When PbAs₂O₆ (P3̄1m) (constrained to the HgAs₂O₆ lattice) is calculated with DFT-PBEsol, the mean distance to the nearest neighbour is 1.902 Å and the mean distance from the Pb site to its 6 nearest neighbours is 2.414 Å.
We ran DFT-PBEsol on defect chalcopyrite CdGa₂S₄ and found that its elastic constant C13 is 34.65 GPa, its elastic constant C33 is 58.54 GPa, its elastic constant C44 is 34.14 GPa, its Poisson's ratio (Hill average) is 0.267, its longitudinal speed of sound in a polycrystal is 4.194 km/s and its transverse speed of sound in a polycrystal is 2.366 km/s.
In experiments on ZnS (cubic, F-43m) at ambient pressure, the band gap is 3.68 eV (298 K). We ran HSE06@PBE on zinc-blende ZnS (F4̄3m) (at p = 7.5 GPa) and found that its calculated smallest direct gap is 3.814 eV.
When Ru₂RhAl₃ (P3̄m1) is calculated with PET-OMAD-S (machine-learned potential), the transverse speed of sound in a polycrystal is 3.654 km/s and the elastic Debye temperature is 513.6 K.
When MoSi2-type Hf2Cu (I4/mmm) is calculated with DFT-PBEsol, the resistivity from phonons at 300 K (in the basal plane) is 22.53 μΩ cm, the resistivity from phonons at 300 K (along c) is 30.06 μΩ cm, the electron-phonon coupling constant λ is 0.291 and the electrons' mean free path at 300 K is 7.922 nm.
When ZnO (P63mc) at ambient pressure is measured, the volume is 11.80 Å³/atom (diffraction). We ran DFT-PBEsol on wurtzite ZnO (P63mc) (at 2.5 GPa) and found that its volume is 11.7 Å³ per atom.
We ran PET-MAD-S 1.6 (machine-learned potential) on Pd₂AuCuSn (P3m1) and found that its elastic constant C44 is 2.15 GPa and its Poisson's ratio (Hill average) is 0.452.
When unstrained ScB2 (P6/mmm) is measured, the resistivity is 15 μΩ cm (295 K). We ran DFT-PBEsol on AlB2-type ScB₂ (+3% [112̄0]/[0001] shear strain) and found that its phonon-limited resistivity at 300 K is 7.9 μΩ cm.
We ran GW (G₀W₀@PBEsol) on LiMgAs (F-43m) and found that its calculated band gap is 1.99 eV.
In the lab, unstrained La (Fm-3m) shows a volume of 37.13 Å³/atom (diffraction). We ran DFT-PBEsol on hcp La (-2.25% isotropic strain within the (101̄0) plane) and found that its volume is 33.4 Å³ per atom.
When ordered In₀.₅Al₀.₅P (P3m1) (-4.5% isotropic strain within the (0001) plane) is calculated with MACE-MPA-0 (machine-learned potential), the volume is 22.1 Å³ per atom.
When B2 ScRu (Pm-3m) is calculated with DFT (r2SCAN), the electron-phonon coupling constant λ is 0.370 and the electrons' mean free path at 300 K is 11.07 nm.
Experimentally, AlAs (F-43m) has a volume of 22.67 Å³/atom (diffraction). When AlAs is calculated with DFT (r2SCAN), the volume is 22.9 Å³ per atom.
When MgO (Fm-3m) (+1.6% uniaxial strain along [001]) is calculated with LAK, the hole mass (harmonic mean over directions) is 0.914 m_e, the energy relative to the unstrained cell is 1.729 meV/atom and the uniaxial stress, positive in tension is 3.879 GPa.
When MgHgS2 (P-4m2) (+2% biaxial strain in the (001) plane, other dimensions held) is calculated with PBE+D3, the electron effective mass is 0.15 electron masses.
When AgAl (P3m1) is calculated with PW91, the density of states within about 0.2 eV of the Fermi level is 0.264 states/eV per atom and the mean Fermi velocity is 8.731 10⁵ m/s.
We ran DFT-PBEsol on YInN₂ (P4̄m2) and found that its static dielectric constant is 12.5.
When NaCl-type LaTe (-4.5% (111) biaxial strain, out-of-plane dimension fixed) is calculated with DFT (r2SCAN), the density of states within about 0.2 eV of the Fermi level is 0.588 states/eV per atom, the mean Fermi velocity is 7.296 10⁵ m/s, the energy relative to the unstrained cell is 57.71 meV/atom and the mean in-plane stress, positive in tension is -6.643 GPa.
Measurements on KF (B1, Fm-3m) at ambient pressure find a density of 2.49 g/cm³. Measurements on KF (NaCl structure, Fm-3m) at ambient pressure find a = 5.344 Å (298 K). We ran DFT-PBEsol on carobbiite (KF) (at p = 9 GPa) and found that its lattice constant a is 5.003 Å, its density is 3.082 g/cm³, its mean distance to the nearest neighbour is 2.501 Å, its shortest distance from F to its first shell of neighbours is 2.501 Å, its longest distance from F to its first shell of neighbours is 2.501 Å and its change in volume is -15.88 %.
When ordered Sn₀.₅Ge₀.₅O₂ (Cmmm) is calculated with DFT-PBEsol, the hole mass (harmonic mean over directions) is 1.369 m_e, the shear modulus (Hill average) is 104.6 GPa, the Young's modulus (Hill average) is 269.1 GPa, the Poisson's ratio (Hill average) is 0.287 and the longitudinal speed of sound in a polycrystal is 7.307 km/s.
In experiments on LiAlO2 (P41212) at ambient pressure, the thermal conductivity is 13.5 W/(m K) (300 K, experimental value quoted from Ortiz et al.). We ran PET-MAD-S 1.6 (machine-learned potential) on α-LiAlO₂ (R3̄m) (at p = 3 GPa) and found that its mean lattice thermal conductivity at 300 K is 29.43 W/(m K), its lattice thermal conductivity across the c axis at 300 K is 37.77 W/(m K), its lattice thermal conductivity along the c axis at 300 K is 12.74 W/(m K) and its mean lattice thermal conductivity at 300 K with a single isotope of each element is 31.07 W/(m K).
When AlN (P63mc) is measured, the volume is 10.43 Å³/atom (diffraction). We ran DFT-PBEsol on AlN and found that its volume is 10.5 Å³ per atom.
When cubic PbF₂ is calculated with DFT-PBE, the electron effective mass is 0.68 electron masses.
In experiments on HfC (NaCl type, Fm-3m) at ambient pressure, a = 4.643 Å. In experiments on HfC (cubic, Fm-3m) at ambient pressure, the density is 12.76 g/cm³ (theoretical (fully dense)). We ran DFT-PBEsol on NaCl-type HfC (at p = 16 GPa) and found that its lattice constant a is 4.519 Å, its density is 13.71 g/cm³, its mean distance to the nearest neighbour is 2.260 Å, its shortest distance from C to its first shell of neighbours is 2.260 Å, its longest distance from C to its first shell of neighbours is 2.260 Å and its change in volume is -5.598 %.
When PbZnSe₂ (P4̄m2) (constrained to the CdZnSe₂ lattice) is calculated with DFT (LDA), the lowest optical phonon at the zone centre (negative if imaginary) is -52.43 cm⁻¹.
We ran PET-OMAD-S (machine-learned potential) on TiWRuAl (F4̄3m) and found that its volume is 14.8 Å³ per atom.
We ran DFT (LDA) on Ti2NbCN2 (I4mm) and found that its density of states within about 0.2 eV of the Fermi level is 0.311 states/eV per atom.
Experimentally, unstrained InN (P63mc) has a band gap of 0.7 eV (300 K, direct). We ran r2SCAN0 on wurtzite InN (P63mc) (+4.5% biaxial strain in the (0001) plane) (remark: doubtful: the step to a band edge, which was taken from another method's bands, may not hold here) and found that its calculated smallest direct gap is 1.303 eV.
When ordered Cd₀.₅Zn₀.₅S (P4̄m2) is calculated with DFT-PBEsol, the elastic constant C13 is 60.41 GPa, the elastic constant C33 is 93.00 GPa, the elastic constant C44 is 33.71 GPa, the Poisson's ratio (Hill average) is 0.344, the longitudinal speed of sound in a polycrystal is 4.713 km/s and the transverse speed of sound in a polycrystal is 2.299 km/s.
Experiment gives CaC2 (P-1) a volume of 16.32 Å³/atom (diffraction). We ran DFT-PBEsol on CaC₂-I and found that its volume is 15.5 Å³ per atom.
We ran DFT-PBEsol on RbN2 (I4/mmm) (on the lattice of RbO2) and found that its density of states within about 0.2 eV of the Fermi level is 0.569 states/eV per atom, its mean Fermi velocity is 3.784 10⁵ m/s, its elastic constant C11 is 43.95 GPa, its elastic constant C12 is 57.38 GPa, its elastic constant C13 is 2.97 GPa and its elastic constant C33 is 116.4 GPa.
We ran DFT-PBEsol on ordered Sc₀.₅Ga₀.₅N (P3m1) (+1% isotropic strain within the (0001) plane) and found that its bulk modulus is 149 GPa.